crystal  space group  system  functional  remark  result  measured
tetragonal NiPtSi  P4<sub>2</sub>/mmc  -  PBEsol  -  min. optical phonon freq. at Γ (imag. as negative) 110.9 cm-1; phonon-limited basal-plane resistivity at 300 K 8.906 micro-ohm cm; e-ph resistivity at 300 K (I ∥ c) 6.096 micro-ohm cm; λ 0.280; electron mean free path λ (300 K) 18.28 nm  NiPtSi (P-62m): resistivity 273 μΩ cm (polycrystal, 300 K, four-probe)
Pb4Zr3O10  I4/mmm  -  HSE06  -  mass per unit volume 8.318 g/cc; mean nearest-neighbour distance 2.208 angstrom; a-axis length 4.148 angstrom; c 29.29 angstrom; average distance from the Pb site to its first coordination shell 2.884 angstrom  -
tetragonal TaNa<sub>2</sub>SBr<sub>5</sub>  I4mm  -  TASK  doubtful  direction-averaged hole mass m<sub>h</sub> (harmonic mean) 1.620 m₀  -
CaB2HfO6  R-3c  -2.4% biaxial strain in the (0001) plane  SevenNet-0 (machine-learned potential)  -  volume per atom 11.3 A^3/atom  -
tetragonal Pd<sub>2</sub>ZrSr  P4/mmm  -1.5% biaxial strain in the (001) plane, other dimensions held  HSE06  without LO-TO splitting  ω<sub>max</sub>(Γ) 180 cm-1  -
tetragonal Pt<sub>2</sub>MnTi  I4/mmm  -  BEEF-vdW  -  net magnetization 0.86 Bohr magnetons per atom  -
tetragonal Au<sub>4</sub>Nb  I4/m  -  HSE06  -  density of electronic states g(E) within roughly 0.4 eV on either side of the Fermi level 0.564 states/eV per atom  -
rhombohedral Zn<sub>2</sub>AgBa  R-3m  -  PET-OMAD-S (machine-learned potential)  -  volume per atom 24.6 A^3/atom  -